Computed values

Formula; Space group; Case; Method; Remark; Result; lab value
Fe5MnPd4; Cmmm; -; MACE-MPA-0 (machine-learned potential); -; heat of formation 0.00 eV/atom; -
ZrPtSSe3; Cm; -; HSE06+D3; -; average nearest-neighbor distance at the 6-coordinate Zr site 2.635 Å; -
CdClI; P21/m; +1.2% uniaxial strain along [001]; r2SCAN+D3(BJ); -; "hole eff. mass (directional harmonic avg.) 0.714 m_0; strain-induced change in total energy 0.459 meV/atom; σ (uniaxial, tension positive) 0.458 GPa"; -
Cd3Zn3SeTe5; P2/m; -; r²SCAN; -; calculated VBM–CBM gap 0.00 eV; -
L12 Fe3Ge; -; -; r²SCAN; -; "lattice parameter a 3.665 Å; calculated density 8.101 g/cc; average distance from each atom to its closest neighbor 2.592 Å; shortest bond length from Ge to its first coordination sphere 2.592 Å; largest Ge–ligand distance in the first coordination shell 2.592 Å"; a = 3.66 Å (cubic L1_2 (ε1))
La2RhIn4Ge2; I4/mmm; -; MACE-MPA-0 (machine-learned potential); -; V/N 24.9 A^3/atom; -
W3ReO12; Cm; -; PET-OMAD-S (machine-learned potential); -; lowest q = 0 optical phonon frequency ν_opt (minus sign if imaginary) -27.83 1/cm; -
Ba3Ga2Ge2; Immm; -; r²SCAN; -; heat of formation -0.68 eV/atom; -
UBC; Cmcm; +2.4% biaxial strain in the (001) plane; HSE; -; calculated VBM–CBM gap 0.00 eV; -
Hf2SiGeO8; Pmma; -; r²SCAN; doubtful: two programs disagree under PBEsol; calculated minimum direct band gap 2.413 eV; -
NbAlN; P4/nmm; -; GGA-PBEsol; without LO-TO splitting; maximum zone-center phonon frequency (no LO-TO splitting) 554 1/cm; -
CdGe2Br6; C2/m; -; HSE; -; calculated VBM–CBM gap 3.31 eV; -
Hf2VSe3Te3; P3m1; keeping the Hf2TaSe3Te3 lattice; PBEsol+DMFT; -; "maximum long-time d-shell magnetic moment in the paramagnetic phase 1.495 Bohr magnetons; maximum instantaneous local moment of a d shell 2.247 Bohr magnetons; m*/m_band 2.462"; -
Ge5C7; Cm; (001) plane strained biaxially by -1.2%; rSCAN; -; N(E) within ~0.4 eV of EF 0.172 states/eV per atom; -
IrPdSi; P4/nmm; -; r²SCAN; -; heat of formation -0.35 eV/atom; -
Sc3AlN4; C2/m; -; rev-vdW-DF2; doubtful: it includes the strain energy of another functional's geometry; total energy with respect to the P21/m-ordered phase 12.81 meV/atom; -
thortveitite-type Mg2As2O7; C2/m; -1% uniaxial strain along [010]; r²SCAN; -; V/N 11.8 A^3/atom; unstrained Mg2As2O7 (C2/m): volume 11.77 Å³/atom (diffraction)
Hg3Zn2S5; I-4m2; uniaxial strain ε = +1% along [001]; HSE; -; "lattice parameter a 4.006 Å; unit cell dimension c 29.26 Å; calculated density 6.317 g/cc; average distance from each atom to its closest neighbor 2.447 Å; shortest bond length from S to its first coordination sphere 2.375 Å; largest S–ligand distance in the first coordination shell 2.556 Å"; -
Ni3AgSn2Bi; Cm; -; r²SCAN; -; N(E) within ~0.2 eV of EF 0.505 states/eV per atom; -
Cd2WVN4; P-6m2; on the lattice of Cd2WMoN4; HSE; -; calculated VBM–CBM gap 0.00 eV; -
LaScAl2O6; Imm2; -; GGA-PBEsol; -; hole eff. mass (directional harmonic avg.) 1.092 m_0; -
PbTi2SnO6; Fm-3m; at p = 2 GPa; GGA-PBEsol; -; calculated minimum direct band gap 1.226 eV; -
Sr4Al5Sn; Amm2; -; SevenNet-0 (machine-learned potential); -; V/N 31.0 A^3/atom; -
PbTiP2O8; C2/m; -; r2SCAN+rVV10; -; calculated minimum direct band gap 3.056 eV; -
EuNi2Ga; P63/mmc; -; HISS; -; lowest q = 0 optical phonon frequency ν_opt (minus sign if imaginary) 37.19 1/cm; -
SmLuSi; I4/mmm; -; GGA-PBEsol; -; magnetic moment 2.00 Bohr magnetons per atom; -
CrCoPt6; P4mm; -; MACE-MPA-0 (machine-learned potential); -; heat of formation -0.15 eV/atom; -
Fe5Ga; P4/mmm; -; GGA-PBEsol; -; heat of formation -0.05 eV/atom; -
Sc4ZrS; C2/c; at p = 2 GPa; GGA-PBEsol; -; calculated VBM–CBM gap 0.00 eV; -
In3Se2S; P3m1; -; M08-HX; -; calculated minimum direct band gap 3.349 eV; -
Mg8SeTe7; Pmm2; ε = +4.5% along [010], all other strain components zero; HSE; -; "average distance from each atom to its closest neighbor 2.781 Å; shortest bond length from Se to its first coordination sphere 2.669 Å; largest Se–ligand distance in the first coordination shell 2.679 Å"; -
Heusler Co2MnGa; -; -; LDA (VWN); -; magnetic moment 1.02 Bohr magnetons per atom; saturation moment per atom 1.01 μB (cubic Heusler)